Computed values

formula, symmetry, system, experiment, functional, remark, result
Cd1 Mg2 Tl1, F-43m, -, -, GGA-PBE, without LO-TO splitting, ω_max(Γ) 171 1/cm
defect chalcopyrite CdGa2Te4, -, -0.75% uniaxial strain along [001], -, GGA-PBE, -, strain energy 0.180 meV atom⁻¹; σ_uniaxial (tensile > 0) -0.178 GPa
WMo3N2, Cm, -4.5% biaxial strain in the (001) plane, -, PW91, -, theoretical bandgap 0.00 eV
wurtzite ZnS, P6_3mc, -1.5% biaxial strain in the (0001) plane, -, Stillinger-Weber (force field), -, strain energy 3.491 meV atom⁻¹; ⟨σ_∥⟩ (tension positive) -2.075 GPa
Bi5 Sb3, R3m, +1.6% uniaxial strain along [11-20], -, GGA-PBE, -, strain energy 1.313 meV atom⁻¹; σ_uniaxial (tensile > 0) 0.806 GPa
Bi2 Cl1 La1 O4, P4/mmm, +1.5% shear strain between [110] and [001], -, r²SCAN, without LO-TO splitting, ω_max(Γ) 517 1/cm
BaScBO3F2, P-62c, -, -, SevenNet-0 (machine-learned potential), -, single-crystal elastic constant C44 27.60 GPa
La1 Na1 O6 Ru2, Fm-3m, -, -, GGA-PBE, -, enthalpy of formation -1.64 eV per atom
Pt1 S1 Se3 Zr1, -, "sheet, -0.75% biaxial strain in its plane", -, GGA-PBE, -, theoretical smallest valence-to-conduction band gap at the same k-point 0.943 eV
Cr4 Mn3 O12 Y1, Im-3, -, -, r²SCAN, -, highest spin moment of any atom 3.880 μB
Ga4Se3S, R3m, -1.6% biaxial strain in the (0001) plane, -, PBE+D3(BJ), -, ε_zz (z normal to the (0001) plane) 0.941 %
Ba2SrTi3O9, P-3m1, -2% uniaxial strain along [11-20], -, GGA-PBE, -, electron effective mass 0.58 m_e
Al1 Ba1 Pb1, P-6m2, -, -, rSCAN, doubtful: it includes the strain energy of another functional's geometry, enthalpy of formation -0.46 eV per atom
Au1 S2, Fmmm, -, -, rev-vdW-DF2, -, volume per atom 21.9 Å3/atom
Se4 Sn1 Zr1, P-3m1, -1% biaxial strain in the (0001) plane, -, PBE0, -, theoretical bandgap 1.54 eV
K2TaAsO6, Fm-3m, -, -, LDA, doubtful: it includes the strain energy of another functional's geometry, enthalpy of formation -2.45 eV per atom
cubic K2SeBr6, Fm-3m, -, volume = 30.91 Å³/atom (diffraction), GGA-PBE, -, volume per atom 33.8 Å3/atom
Cu2 P1 S2 Sc1, I4/mmm, -2% uniaxial strain along [100], -, GGA-PBEsol, -, average DOS within approximately ±0.2 eV of the Fermi level 0.713 states/eV per atom; strain energy 2.552 meV atom⁻¹
TiGeN2O, Cc, +0.75% shear strain between [001] and [100], -, WC, -, reciprocal of the direction-averaged inverse hole effective mass 2.004 m_e
h-WO3, P6/mmm, -0.8% uniaxial strain along [0001], "WO3 (hexagonal, P6/mmm): band gap = 2.74 eV (nanostructure, UV-vis diffuse reflectance)", HSE06@PBE, -, theoretical bandgap 2.23 eV
TaSiC2, P3m1, P3m1 order with 38% unlike pairs, -, PET-OMat-S (machine-learned potential), -, bulk modulus K 191 GPa
ordered BaHg0.5Mg0.5O2, P4/mmm, -, -, GGA-PBEsol, -, theoretical smallest valence-to-conduction band gap at the same k-point 1.449 eV
Fe2Pt3Ni3, Pmm2, +1.6% biaxial strain in the (001) plane, -, GGA-PBE, -, volume per atom 13.4 Å3/atom
Al1 Ga5 Sb6, P3m1, +0.75% biaxial strain in the (11-20) plane, -, r²SCAN, -, ε_zz (z normal to the (11-20) plane) -0.385 %